I<sub>4</sub>KNa<sub>3</sub>Sr<sub>2</sub>Te<sub>2</sub> (C2/m, No. 12)
functional: hybrid DFT (HSE06)
calculated direct band gap: 3.60 eV

CsHf<sub>8</sub>Nb<sub>8</sub>Sb<sub>9</sub>Si<sub>16</sub>Te<sub>7</sub> (P4mm, No. 99)
functional: r²SCAN+rVV10
crystal density: 6.86 g/cm3
formation energy with respect to competing phases: 49 meV per atom
energy of cohesion: 5.28 eV per atom
density of states at the Fermi energy: 0.24 per eV per atom

LuO<sub>8</sub>TlW<sub>2</sub> (C2/c, No. 15)
functional: DFT (r2SCAN)
calculated direct band gap: 3.37 eV

lead(II) oxide (PbO) (P4/ncc, No. 130)
functional: DFT (r2SCAN)
ΔH<sub>f</sub>: -1.22 eV per atom
observed: PbO (red, P4/nmm): formation enthalpy -52.4 kcal/mol (298 K)

Al<sub>4</sub>Zn(0001) surface (R-3m, No. 166)
functional: the study of adsorption in HSE06+D4 (starting from r²SCAN's structures)
ΔE_O* (HSE06+D4): -1.86 eV

CoF<sub>6</sub>MnSn(01-12) surface (R3, No. 146)
functional: DFT (r2SCAN)
remark: may be polar
surface formation energy: 0.45 J m-2

MgO<sub>2</sub>Zn (P4/mmm, No. 123)
functional: hybrid DFT (HSE06)
calculated direct band gap: 4.71 eV
observed: MgO2Zn (alloy, P63mc): band gap 4.5 eV (film)

AlGaN<sub>2</sub> (P-4m2, No. 115)
functional: hybrid DFT (HSE06)
calculated band gap E<sub>g</sub>: 3.35 eV